Compound	Symmetry	Case	observed	Method	Remark	Result
Pd4Te	P-421c, no. 114	(110)-oriented surface, t_film = 3.8 Å	-	DFT-r2SCAN	-	electronic DOS in a window of about ±0.2 eV centered on the Fermi energy 0.957 states/eV per atom
A15 V3Co	-	As substitutional on Co, on 1 of 8 sublattice sites	-	BEEF-vdW	-	ΔE_sub -0.60 eV
K5LiSb2	R-3m, no. 166	Cd substitutional on Li, on 1 of 4 sublattice sites	-	DFT-r2SCAN	doubtful	net spin magnetization integrated over the cell 0.250 μ_B; largest local magnetic moment (spin contribution) 0.019 μ_B
AcScO3	R-3c, no. 167	-	-	DFT-HSE06	-	calculated widest DOS gap near the Fermi level EF 5.742 eV; calculated HOMO-LUMO energy gap ΔEHL 5.742 eV
SrNi2Ge2	Fmmm	-	SrNi2Ge2 (ThCr2Si2 type, I4/mmm): band gap 0 eV (a metal, no gap)	HSEsol	-	calculated Eg 0.00 eV
Li4TeO5	P-1, no. 2	N substitutional on O (site 5 of 5), on 1 of 20 sublattice sites	-	DFT-HSE06	-	unit-cell parameter a 5.136 Å; b 5.210 Å; length of lattice vector c 7.722 Å; mean dopant-site bond length (CN = 6) 2.136 Å; ΔV/V (per-atom volumes) 1.137 %
indium niobate	C2/m, no. 12	Cd substitutional on In, on 1 of 6 sublattice sites	-	DFT-r2SCAN	-	calculated widest DOS gap near the Fermi level EF 3.956 eV; calculated HOMO-LUMO energy gap ΔEHL 0.000 eV
Y5GaAl4	P4/mmm, no. 123	(110)-oriented surface, t_film = 5.0 Å	-	DFT-r2SCAN	-	average nearest-neighbour interatomic distance 3.095 Å; extent of the slab's atomic coordinates along the surface normal 3.383 Å; shortest interatomic distance d_min 3.084 Å
CaCu2GeSe4	I-42m, no. 121	-	-	HSE12s	-	calculated Eg 2.02 eV
Sr2ZrSnO6	P21/c, no. 14	(010)-oriented surface, t_film = 11.5 Å	-	SG4	doubtful: it includes the strain energy of another functional's geometry	surface energy per unit area 1.26 J/m2
CaBi2ZrO6	R3	Sn substituting for Bi (site 2 of 2), 1 in 8	-	DFT-HSE06	-	ΔE_sub 0.71 eV
LaScRhSi2	I-4m2, no. 119	-	-	PBEsol+DMFT	-	maximum dynamically screened moment of a d shell in the paramagnetic state 0.027 μ_B; largest instantaneous d-shell magnetic moment 1.212 μ_B; m*/m_band 1.025
lithium orthotantalate	P2/c, no. 13	neutral Li-site vacancy (site 6 of 6), 48-atom supercell	-	TASK	-	net spin magnetization integrated over the cell 1 μ_B; largest local magnetic moment (spin contribution) 0.168 μ_B
CaZnGe	P63/mmc, no. 194	(11-20)-oriented surface, t_film = 8.5 Å	-	DFT-HSE06	-	conduction band minimum below the vacuum level 3.16 eV
VPtSe4	-	Nb substitutional on vanadium in a sheet, on 1 of 6 sublattice sites	-	DFT-HSE06	doubtful: the cell isn't fully relaxed	calculated widest DOS gap near the Fermi level EF 0.975 eV; calculated HOMO-LUMO energy gap ΔEHL 0.975 eV; net spin magnetization integrated over the cell 6 μ_B; largest local magnetic moment (spin contribution) 1.844 μ_B
ScCuB	Cmcm, no. 63	neutral Sc-site vacancy, 30-atom supercell	-	DFT-r2SCAN	-	average outward displacement of the defect's nearest neighbors -0.037 Å; greatest distance moved by any host atom 0.102 Å
Pt3In4	R-3m, no. 166	Mg substitutional on In (7-fold site), on 1 of 16 sublattice sites	-	PET-OMAD-S (machine-learned potential)	-	ΔE_sub -0.30 eV
VFe2NiPt2	I4mm, no. 107	-	-	SevenNet-0 (machine-learned potential)	-	highest Gamma-point phonon wavenumber of the calculated cell 236.2 cm⁻¹; formation energy referenced to the P4/mmm phases of VFe2Pt3 and VFe2Ni3 31.36 meV atom⁻¹
Ba2CrNbO6	Fm-3m, no. 225	-	-	r2SCAN+rVV10	not the ground state	largest local magnetic moment (spin contribution) 2.521 μ_B
CsYHgSe3	Cmcm, no. 63	-	volume 30.65 Å³/atom (153 K, diffraction)	DFT-HSE06	-	average volume per atom 32.2 Å3/atom
La2YScO6	Pm, no. 6	-	-	DFT-r2SCAN	-	unit-cell parameter a 6.083 Å; b 3.961 Å; length of lattice vector c 6.241 Å
MgAg12Sn3	P4/mmm, no. 123	neutral Ag-site vacancy (site 1 of 5), 32-atom supercell	-	DFT-r2SCAN	-	average outward displacement of the defect's nearest neighbors -0.019 Å; greatest distance moved by any host atom 0.067 Å
Ag8Si3GeS12	P1, no. 1	-	-	DFT-HSE06	-	formation energy -0.43 eV per atom
Ni3P	-	(001) film, about 10 Å thick, with Co for the outermost Ni	-	DFT-HSE06	doubtful	electron work function 3.35 eV
CoIrF6	R-3, no. 148	Fe substitutional on Co, on 1 of 4 sublattice sites	-	DFT-r2SCAN	-	ΔE_sub -1.36 eV
La4Ge3	I-43d, no. 220	neutral native La interstitial, 28-site supercell, μ_La at the La-rich limit	-	r2SCAN+SOC	doubtful: it includes the strain energy of another functional's geometry	defect formation energy 2.14 eV
Ca2NbN3	Cmc21	C substituting for N (5-fold site), 5.56% C	-	DFT-HSE06	-	unit-cell parameter a 11.35 Å; b 6.700 Å; length of lattice vector c 5.154 Å; mean shortest interatomic distance from the doping site 2.017 Å; ΔV/V (per-atom volumes) 1.193 %
Hf2Zr2Nb3N7	C2/m, no. 12	(100)-oriented surface, t_film = 9.9 Å	-	HSE12+SOC	doubtful	electronic DOS in a window of about ±0.2 eV centered on the Fermi energy 0.326 states/eV per atom
sodium disulfide	I4/mmm, no. 139	-	-	DFT-PBEsol	doubtful	mh* (harmonic average over directions) 1.024 m_e
ScIrGa	P-62m, no. 189	(10-10)-oriented surface, t_film = 12.1 Å	-	r2SCAN+SOC	-	electron work function 3.54 eV
Fe3PtPd3Ni5	Pm, no. 6	neutral Ni-on-Pd antisite (next to 4 Fe, 3 Ni, 3 Pd and 2 Pt), 24-atom host supercell, chemical potentials taken from the elemental phases	-	DFT-HSE06	doubtful: it includes the strain energy of another functional's geometry	defect formation energy -0.04 eV
PtNi6Zn2	C2/m, no. 12	(100)-oriented surface, t_film = 7.6 Å	-	HISS	-	electronic DOS in a window of about ±0.2 eV centered on the Fermi energy 0.203 states/eV per atom; spin polarization near the Fermi level 6.75 %; largest local magnetic moment (spin contribution) 0.990 μ_B